[DFT (r2SCAN)] NiSi (Cmcm, no. 63): density = 6.34 g/cm³, energy above competing phases = 184 meV/atom, cohesive energy = 4.95 eV/atom, states at Fermi level = 0.33 per eV per atom [measured: NiSi (B31 (MnP type), Pnma): density = 5.86 g/cm³]
[hybrid DFT (HSE06)] EuY7Si7O28P (P1, no. 1): theoretical band gap = 2.37 eV
[r²SCAN+rVV10] Cu2TeSe2 (C2, no. 5): bulk modulus = 68 GPa
[DFT (r2SCAN)] Al2SrTe2SeS (R3m, no. 160): density = 3.84 g/cm³, energy above competing phases = 92 meV/atom, cohesive energy = 3.92 eV/atom
[DFT (r2SCAN)] Y2MgBe2Si2O10 (P21): shear modulus = 66 GPa, Young's modulus = 163 GPa
[DFT (PBEsol)] SrSnAs (P4/nmm): energy of formation = -0.76 eV per atom
[hybrid DFT (HSE06)] PaLi2Br6 (P-31m, no. 162): theoretical band gap = 3.31 eV
[DFT (r2SCAN)] CaC2-type BaO2: energy of formation = -2.09 eV per atom [measured: formation enthalpy = -642 kJ/mol (298 K)]
[r²SCAN+U] Bi3La5O12 (P212121, no. 19): theoretical band gap = 2.83 eV
[DFT (PBEsol)] PaCsO3 (Pm-3m, no. 221): volume = 17.1 Å³ per atom
[DFT (PBEsol)] PdBaSi (P213, no. 198): bulk modulus = 70 GPa
[r²SCAN+D4] Nb2S(011) surface (Cmcm, no. 63): surface energy = 1.90 J/m²
[DFT (r2SCAN)] SnNiZr(210) surface (Pnma, no. 62): work function = 3.97 eV
[DFT (r2SCAN)] ZnMgGeSeBrCl3 (Pm, no. 6): energy of formation = -1.30 eV per atom
[DFT (r2SCAN)] AlFe2B2 (I41/amd, no. 141): shear modulus = 156 GPa, Young's modulus = 382 GPa [measured: AlFe2B2 (Cmmm): shear modulus = 107.7 GPa (298 K, mechanical resonance), Young's modulus = 264.5 GPa (298 K, mechanical resonance)]
[hybrid DFT (HSE06)] SmZnAsO (R-3m) (remark: 4f levels left out): theoretical band gap = 1.15 eV [measured: SmZnAsO (P4/nmm): band gap = 1.9 eV (optical)]
[DFT (r2SCAN)] purple plague (Al2Au) (Fm-3m, no. 225), interstitial H: binding energy of one added H atom = -1.05 eV, volume that one added H atom takes up = 4.7 Å³
[DFT (r2SCAN)] V4AlMgO8 (F-43m, no. 216): volume = 10.2 Å³ per atom
[r²SCAN+U] Mg12Ni23VO36 (Cm): density = 5.68 g/cm³, energy above competing phases = 19 meV/atom
[DFT (r2SCAN)] GaReW3(001) surface (P4/nmm, no. 129): work function = 3.60 eV
[DFT (r2SCAN)] In4Pd25Mo3 (P4mm, no. 99), interstitial C: binding energy of one added C atom = -0.51 eV, volume that one added C atom takes up = 6.8 Å³, change of the cell's net moment with one C atom added = 0.00 μB
[DFT (r2SCAN)] Hf7TeO16 (C2, no. 5): flatness of the equilibrium shape = 9.48, share of the equilibrium shape on its main form of face = 83 %, mean surface energy of the equilibrium shape = 0.30 J/m²
[DFT (r2SCAN)] TlGa3B4O12 (R-3, no. 148): bulk modulus = 193 GPa
[r²SCAN+rVV10] K5CuSb2 (R-3m): volume = 34.9 Å³ per atom
[DFT (r2SCAN)] Cs2NdTbTe4 (P2/c): shear modulus = 17 GPa, Young's modulus = 42 GPa
[r²SCAN+U] KNi2TiO7As (R-3, no. 148): energy of formation = -2.01 eV per atom
[optB86b-vdW] Mo2TeI2 (Cmcm, no. 63): net moment = 0.00 μB per atom
[DFT (r2SCAN)] GaSi3C3N(01-15) surface (R3m, no. 160) (remark: may be polar): surface energy = 3.18 J/m²
[r²SCAN+rVV10] SnMgN2 (R-3m, no. 166): bulk modulus = 181 GPa
[DFT (r2SCAN)] HgCdBe3Se5 (C2221): volume = 21.3 Å³ per atom
[hybrid DFT (HSE06)] TiSmO2N (Pc, no. 7) (remark: 4f levels left out): theoretical band gap = 3.02 eV
[hybrid DFT (HSE06)] Cr4Sr2KP4 (C2/m, no. 12): theoretical band gap = 0.00 eV